First-principles data

r2SCAN+rVV10 run on phenakite (Be2SiO4) finished: theoretical VBM–CBM gap = 6.61 eV [lab value: band gap = 8.5 eV (single crystal, 300 K, estimate from VUV reflection and luminescence excitation spectra)]
r2SCAN run on tetragonal Co2Al (110) surface (No. 123) finished: work function = 4.82 eV
r2SCAN+U run on orthorhombic LiTiVO4 (No. 74) finished: density ρ = 3.84 g cm⁻³, E_hull (compound itself excluded from the hull) = -2 meV per atom
r2SCAN+rVV10 run on orthorhombic KCuSe2 (001) surface (No. 47) finished: work function = 3.16 eV
r2SCAN+rVV10 run on defect chalcopyrite HgGa2Se4 (I-4), (102) surface finished: surface formation energy = 0.57 J/m²
the RPA on formation and cohesion (on r2SCAN's orbitals) run on cubic MoZn3 (No. 221) finished: cohesive energy in the random-phase approximation = 2.48 eV per atom, random-phase-approximation (RPA) formation energy = -0.06 eV per atom
r2SCAN run on KWSbO6 (Ima2) finished: magnetic moment per atom = 0.00 Bohr magnetons per atom
HSE06 run on wolframite-type MgWO4 (P2/c) finished: theoretical VBM–CBM gap = 4.87 eV [lab value: band gap = 4.95 eV (77 K, excitation threshold of thermally stimulated luminescence)]